First-principles data

Formula  Space group  Case  Theory  Remark  Result  experimental value
AlAsGaN  Pmm2  -  DFT-PBE  -  volume 16.5 Å³ per atom  -
IrMn₆N₂Ni  P4/mmm  at 5 GPa  DFT-PBE  -  density of states within about 0.2 eV of the Fermi level 1.126 states/eV per atom  -
lutetium scandium oxide  P3m1  -  WC  -  hole mass (harmonic mean over directions) 0.819 m_e  -
FeNi₂Pt  Pmm2  -  MACE-MPA-0 (machine-learned potential)  -  lowest optical phonon at the zone centre (negative if imaginary) 96.96 cm⁻¹  -
GaNi₄Si₃V₄  P-43m  -  MACE-MPA-0 (machine-learned potential)  -  volume 13.8 Å³ per atom  -
PbSb2O6-type strontium metaantimonate  -  -3% uniaxial strain along [0001]  PBE+D3(BJ)  -  energy relative to the unstrained cell 3.217 meV/atom; uniaxial stress, positive in tension -2.220 GPa  -
AlAs₃In₂  P3m1  -1.2% uniaxial strain along [11-20]  DFT-PBEsol  -  computed smallest direct gap 0.152 eV  -
CeC₃O₆H₃  R3m  +2% biaxial strain in the (0001) plane  DFT (LDA)  -  density of states within about 0.4 eV of the Fermi level 0.771 states/eV per atom; spin polarisation near the Fermi level 85.41 %; largest spin moment on one atom 0.925 μB  -
Fe5CoTe6  P-3m1  -  MACE-MPA-0 (machine-learned potential)  -  elastic constant C44 52.99 GPa; Poisson's ratio (Hill average) 0.156; longitudinal speed of sound in a polycrystal 3.746 km/s; transverse speed of sound in a polycrystal 2.392 km/s; elastic Debye temperature 296.9 K  -
AuPb₄Pd  I422  -1.2% biaxial strain in the (001) plane  DFT-PBE  -  volume 25.4 Å³ per atom  -
AlInN₄Sc₂  R-3m  -1.2% biaxial strain in the (0001) plane  DFT-PBE  -  electron effective mass 0.50 electron masses  -
AlPt₃SnZn₃  Amm2  at 3 GPa  DFT-PBE  -  longest distance from Pt to its first shell of neighbours 3.045 Å; change in volume -2.161 %  -
Mo₆PtTi  Pm-3  -  WC  doubtful  density of states within about 0.2 eV of the Fermi level 0.489 states/eV per atom  -
MnSSeZn  Cm  -  DFT-PBEsol  -  computed band gap 1.27 eV  -
AlInP₂  P3m1  -1% biaxial strain in the (11-20) plane  DFT-PBEsol  -  computed smallest direct gap 1.549 eV  In0.5Al0.5P (zincblende random alloy, F-43m): smallest direct gap = 2.6 eV (film, low-temperature optical absorption)
thallous iodide  Fm-3m  -  rev-vdW-DF2  -  shear modulus (Hill average) 6.72 GPa; Young's modulus (Hill average) 17.78 GPa; energy relative to the Cmcm structure 2.94 meV/atom; Poisson's ratio (Hill average) 0.323  -
Cd₃SeTe₂  I-4m2  +1.6% biaxial strain in the (001) plane  DFT-PBE  -  computed smallest direct gap 0.553 eV  -
germanous oxide  Fm-3m  -  DFT-PBEsol  -  density 5.676 g/cm³; mean distance to the nearest neighbour 2.349 Å; lattice constant a 4.698 Å; mean distance from the Ge site to its 6 nearest neighbours 2.349 Å  -
barium boride  Pm-3m  -  DFT (r2SCAN)  -  bulk modulus 149 GPa  -
cadmium(II) telluride  -  -0.5% uniaxial strain along [111]  DFT-PBEsol  -  volume 34.1 Å³ per atom  unstrained CdTe (F-43m): volume = 34.01 Å³/atom (diffraction)
GeO₄Sn  Cmmm  +2% biaxial strain in the (001) plane, other dimensions held  DFT-PBE  without LO-TO splitting  highest zone-center phonon 698 cm⁻¹  -
CdLa₂Rh₂  P4/mbm  -  DFT (r2SCAN)  -  formation energy -0.68 eV per atom  -
Sr2MgMoO6  Fm-3m  -  LDA+U  -  computed band gap 2.30 eV  Sr2MgMoO6 (I4/m): band gap = 2.7 eV (powder, diffuse reflectance)
Al₇Co  Cmmm  -  DFT-PBE  doubtful: the k-mesh, or the interpolation on it, may be too coarse  density of states within about 0.2 eV of the Fermi level 0.384 states/eV per atom  -
manganese nickel nitride  Pm-3m  -1.5% uniaxial strain along [001]  DFT-PBE  -  magnetic moment 1.45 μB per atom  -
CaS₃Sn  P4mm  -  DFT-PBE  -  density of states within about 0.2 eV of the Fermi level 0.166 states/eV per atom  -
As₅Ga₃In₃P  Pmm2  -  DFT (r2SCAN)  -  hole mass (harmonic mean over directions) 0.082 m_e  -
AgW  Cmmm  -  TPSS  doubtful: it relaxed to a cell whose proportions differ from the given one's by over 8%  density of states within about 0.2 eV of the Fermi level 0.708 states/eV per atom; mean Fermi velocity 5.432 10⁵ m/s  -
CdMgO₆Sn₂  R3  +1% biaxial strain in the (0001) plane, other dimensions held  HSE06@PBE  -  computed band gap 3.19 eV  -
CuO₆Pb₂W  I4/m  -  DFT-PBE  doubtful: it includes the strain energy of another functional's geometry  formation energy -1.39 eV per atom  -
Ge₂SSe  R-3m  -  DFT-PBE  -  bulk modulus 61 GPa  -
Ru₃TaW₄  P4/mmm  -  DFT-PBEsol  -  formation energy 0.07 eV per atom  -